DFT results

## Li₁₀Mg₄O₉ (P4₂/nmc)
DFT-r2SCAN results
computed Eg (direct): 4.67 eV

## InCrAsO₆ (P4₂nm)
DFT-HSE06 results
computed Eg (direct): 1.72 eV

## yttrium sesquisulfide (Pnma)
GW (G₀W₀@r²SCAN) results
computed Eg (direct): 1.83 eV
QP renormalization factor Z_VBM: 0.77
Z_CBM: 0.80
computed band gap with SOC: 1.83 eV
computed spin-orbit-corrected direct band-gap energy: 1.83 eV
lab value: Y2S3 (monoclinic, P21/m): band gap 2.58 eV

## defect chalcopyrite cadmium indium telluride
DFT-HSE06 results
computed Eg (direct): 1.67 eV
computed band gap with SOC: 1.36 eV
computed spin-orbit-corrected direct band-gap energy: 1.36 eV
lab value: smallest direct gap 1.25 eV (293 K, unpolarized, optical absorption), band gap 1.27 eV (optical absorption)

## C₁₆H₁₄O₄S (P1̄)
DFT-HSE06 results
computed Eg (direct): 3.96 eV
computed band gap with SOC: 3.93 eV

## MgVO₂ (Fd3̄m)
DFT-HSE06 results
computed Eg (direct): 3.05 eV

## TaP₄S₅Cl₅ (P1̄)
DFT-HSE06 results
computed Eg (direct): 2.88 eV
computed band gap with SOC: 2.83 eV
computed spin-orbit-corrected direct band-gap energy: 2.83 eV

## RbPuH₂Br₈ (P1̄)
DFT-HSE06 results
computed Eg (direct): 1.55 eV

## TlCaO2Br (P21/m)
DFT-HSE06 results
computed Eg (direct): 3.33 eV
computed band gap with SOC: 2.81 eV
computed spin-orbit-corrected direct band-gap energy: 3.32 eV

## La₆Al₂SiSe₁₄ (P3)
DFT-HSE06 results
computed Eg (direct): 2.67 eV
computed band gap with SOC: 2.28 eV
computed spin-orbit-corrected direct band-gap energy: 2.58 eV

## SrPtCl₆ (C2/c)
r²SCAN+rVV10 results
computed Eg (direct): 2.03 eV
computed band gap with SOC: 2.02 eV

## Rb₃Ca₂Br₆F (I4/mmm)
DFT-HSE06 results
computed Eg (direct): 5.53 eV
computed band gap with SOC: 5.36 eV